Simulation summary

Within DFT-r2SCAN, tetragonal Cu₂GdSi₂ [I4/mmm] is found to have a density of states within about 0.2 eV of the Fermi level of 0.230 states/eV per atom, a spin polarisation near the Fermi level of -2.83 % and a largest spin moment on one atom of 6.810 μB. Measurements on Cu2GdSi2 (I4/mmm) find an ordered moment of 7.2 μB (polycrystal, for Gd, 2 K, neutron powder diffraction).

hexagonal In₅NiY₃(101̄0) surface [P6̄2m] (12.8 Å film) was studied in DFT-HSE06, where its density of states within about 0.2 eV of the Fermi level equals 0.389 states/eV per atom.

Within DFT-HSE06, tetragonal W₂Ti(100) surface [I4/mmm] (11.0 Å film) is found to have a density of states within about 0.2 eV of the Fermi level of 0.641 states/eV per atom.

Within DFT-PBEsol, the (10-10) surface of Ta2MoN3 [P-62m] (13.4 Å film) is found to have a density of states within about 0.2 eV of the Fermi level of 0.492 states/eV per atom.